Simulation summary

PET-OMat-S (machine-learned potential) gives cubic Rb2LiScF6 [Fm-3m] an average volume per atom of 15 Å³ per atom.
vdW-DF3-opt1 gives Sn4TiS4Se6 [P3m1] (+2.25% biaxial strain in the (0001) plane) an average volume per atom of 24 Å³ per atom.
DFT (r2SCAN) predicts that TiAg [Pmma] has an average volume per atom of 17 Å³ per atom. Measurements on TiAg (P4/mmm) find a volume of 17.17 Å³/atom (diffraction).
DFT (r2SCAN) gives cubic NbCo4Al [F-43m] an average volume per atom of 12 Å³ per atom.
HSE03 gives Ta4W [R-3m] an average volume per atom of 18 Å³ per atom.
DFT (r2SCAN) predicts that tetragonal NaSr2Nb3O10 [P4/mmm] has an average volume per atom of 14 Å³ per atom.
hybrid DFT (HSE06) gives trigonal Cd2B [P-3m1] an average volume per atom of 16 Å³ per atom.
PET-OMAD-S+D3(BJ) (machine-learned potential) predicts that orthorhombic Hg4Br5ClI2 [Fmm2] has an average volume per atom of 31 Å³ per atom.
PET-MAD-S 1.6+D3(BJ) (machine-learned potential) gives monoclinic ScInSe3 [P2_1/m] an average volume per atom of 27 Å³ per atom.
DFT (r2SCAN) gives monoclinic MgZnHfO4 [Cm] an average volume per atom of 13 Å³ per atom.
PET-MAD-S 1.6 (machine-learned potential) predicts that Tl3AsSe3 [R3m] has an average volume per atom of 30 Å³ per atom. As measured, Tl3AsSe3 (R3m) has a volume of 28.50 Å³/atom (diffraction).
DFT (r2SCAN) gives chalcopyrite AgAlS2 (ε_biax = -1.2% in the (001) plane) an average volume per atom of 21 Å³ per atom. Experiment gives unstrained AgAlS2 (I-42d) a volume of 20.80 Å³/atom (diffraction).
PET-OMAD-S (machine-learned potential) gives fcc Y an average volume per atom of 31 Å³ per atom. Experimentally, Y (P63/mmc) has a volume of 33.18 Å³/atom (diffraction).
DFT (PBEsol) gives tetragonal HfTiNbN3 [I4mm] an average volume per atom of 11 Å³ per atom.
hybrid DFT (HSE06) predicts that MnGeN2 [P63/mmc] (remark: doubtful) has an average volume per atom of 11 Å³ per atom.
HISS gives hexagonal Pd2Ge [P-62m] (ε_biax = +3% in the (0001) plane) an average volume per atom of 15 Å³ per atom.
DFT-LDA gives trigonal Y2ZrIr3 [P-3m1] an average volume per atom of 18 Å³ per atom.
N12 predicts that CaYC4 [Cmmm] has an average volume per atom of 14 Å³ per atom.
DFT (PBEsol) gives rhombohedral Ga2AlIn2Sb5 [R3m] an average volume per atom of 31 Å³ per atom.
DFT-LDA gives AgSnF6 [P-1] (remark: doubtful) an average volume per atom of 13 Å³ per atom. In the lab, AgSnF6 (P-1) shows a volume of 14.73 Å³/atom (diffraction).
PET-OMat-S (machine-learned potential) predicts that tetragonal CsLiWO4 [I-4] has an average volume per atom of 22 Å³ per atom.
r2SCAN+SOC gives RhPt5 [C2/m] an average volume per atom of 15 Å³ per atom.
PET-MAD-S 1.6 (machine-learned potential) gives rhombohedral Mg2CdZn2O5 [R-3m] (uniaxial [1-100] strain of -0.75%) an average volume per atom of 10 Å³ per atom.
HSE06+D3(BJ) gives trigonal HfSeTe [P3m1] (ε_biax = +1% in the (0001) plane) an average volume per atom of 26 Å³ per atom.